DFT results

1. Li2PtC2 (P-3m1): DFT-HSE06 calculated band gap 0.52 eV
2. Li2TiMoO6 (R3): DFT-r2SCAN calculated band gap 2.99 eV
3. Zn2Ga2Te3 (I4_1/amd): DFT-HSE06 calculated band gap 0.52 eV
4. Ag3Sn2Si3P6 (I-43m): r2SCANh calculated band gap 0.66 eV
5. Hf3(CN2)F10 (C2/m): r2SCANh calculated band gap 4.78 eV
6. DyHgGa (P6_3mc): DFT-PBEsol (remark: 4f levels left out) calculated band gap 0.00 eV
7. lanthanum metaborate (Cc): DFT-HSE06 calculated band gap 7.23 eV
8. MnTeO4 (P2/c): DFT-HSE06 calculated band gap 1.59 eV
9. CuAs2 (P2_1/c): DFT-HSE06 calculated band gap 1.14 eV
10. Cu3Sn2Ge3P6 (I-43m): DFT-HSE06 calculated band gap 0.62 eV
11. CuZn2AlTe4 (I-42m): DFT-HSE06 calculated band gap 2.26 eV
12. Zn2SnON2 (I-4m2): an optimally tuned hybrid with spin-orbit coupling calculated band gap 1.44 eV
13. Be2B2PN5 (C2): DFT-HSE06 calculated band gap 4.90 eV
14. CuGaGeTe4 (I-4): DFT-HSE06 calculated band gap 0.99 eV
15. GaAl2N3 (I-4m2): DFT-HSE06 calculated band gap 4.46 eV [observed: GaAl2N3 (alloy, P63mc): band gap 4.87 eV (film, optical transmittance and reflectance)]
16. Ta3NbS8 (Imm2): vdW-DF-cx calculated band gap 0.00 eV